When dihafnium nitride in P42/mnm (-1% (001) biaxial strain) is calculated with DFT (PBEsol), the a-axis length is 5.235 Å, the unit cell dimension c is 3.239 Å, the crystal density is 13.88 g/cm³, the mean NN distance is 2.185 Å, the min. Hf–1NN distance is 2.185 Å and the longest center-to-vertex distance in the Hf coordination polyhedron is 2.219 Å. When CsCl-type ruthenium monoaluminide (+2.4% (001) biaxial strain) is calculated with MACE-MPA-0 (machine-learned potential), the minimum optical phonon frequency ω_min at the Γ point (imaginary modes negative) is 257.7 1/cm. We ran DFT (PBEsol) on WMoZn12 in R-3m (-4.5% biaxial strain in the (0001) plane) (remark: doubtful) and found that its electronic DOS in a window of about ±0.4 eV centered on the Fermi energy is 0.364 states/eV per atom. We ran rev-vdW-DF2 on wurtz-stannite Li2CdSnS4 (ε_biax = +3.6% in the (001) plane, all other strains zero) and found that its hole effective mass (harmonic mean over directions) is 0.603 mₑ. We ran r2SCAN meta-GGA on Au4GeSiSb4 in Amm2 and found that its computed VBM–CBM gap is 0.0 eV. When zinc tin trioxide in C2/m (under +2.25% shear between [100] and [010]) is calculated with MACE-MPA-0 (machine-learned potential), the strain energy is 1.306 meV/atom and the shearing stress (τ) is 1.457 GPa. When sarcopside-type Ni3P2O8 in P21/c (external pressure of 9 GPa) is calculated with DFT (PBEsol), the cell volume per atom is 10 Å3/atom. In experiments on Ni3P2O8 (P21/c) at ambient pressure, the volume is 10.65 Å³/atom (diffraction). We ran PBE+U on AgSbCrO4 in Imma and found that its ΔHf is -1.6 eV per atom. We ran HSE06@PBE on an isolated sheet of tungsten(IV) telluride (uniaxial ΔL/L0 = -0.8% along the in-plane direction orthogonal to a shortest lattice vector) (remark: doubtful: the step to a band edge, which was taken from another method's bands, may not hold here) and found that its E_vac − E_VBM is 4.8 eV. When an isolated sheet of TiVO4 (titanium vanadium oxide) is calculated with DFT (PBE) (remark: doubtful: it includes the strain energy of another functional's geometry), the ΔHf is -2.5 eV per atom. When ordered Na0.75Li0.25S in P-3m1 (+2.4% (0001) biaxial strain) is calculated with DFT (PBEsol), the relative change in the (0001) interplanar spacing is -0.736 %. When Cs3Bi2Br9 in P-3m1 (+4.5% uniaxial strain along [1-100]) is calculated with DFT (PBEsol) (remark: doubtful), the longest center-to-vertex distance in the Cs coordination polyhedron is 4.184 Å.